{"compound": "radium manganese nitride (Ra3MnN3)", "space_group": "P63/m", "method": "r2SCAN+rVV10", "volume per atom [A^3/atom]": 24}
{"compound": "rubidium cobalt neptunium oxide (Rb2CoNpO6)", "space_group": "I4/mmm", "method": "r2SCAN+U", "volume per atom [A^3/atom]": 16}
{"compound": "lead technetium oxide (PbTc2O6)", "space_group": "R-3m", "method": "r2SCAN", "volume per atom [A^3/atom]": 13}
{"compound": "lithium antimonide (Li2Sb)", "space_group": "P-62c", "method": "r2SCAN", "volume per atom [A^3/atom]": 20, "observed": "volume 19.83 Å³/atom (diffraction)"}
{"compound": "Ni4Rh3 intermetallic", "space_group": "I4/mmm", "method": "r2SCAN", "volume per atom [A^3/atom]": 12}
{"compound": "CsTl2PuI6", "space_group": "P1", "method": "r2SCAN+rVV10", "volume per atom [A^3/atom]": 49}
{"compound": "barium iridium gallium phosphide (BaIr2GaP)", "space_group": "I4mm", "method": "r2SCAN", "volume per atom [A^3/atom]": 21}
{"compound": "sodium silver thorium selenide (Na2Ag2ThSe4)", "space_group": "C2/m", "method": "r2SCAN+rVV10", "volume per atom [A^3/atom]": 25}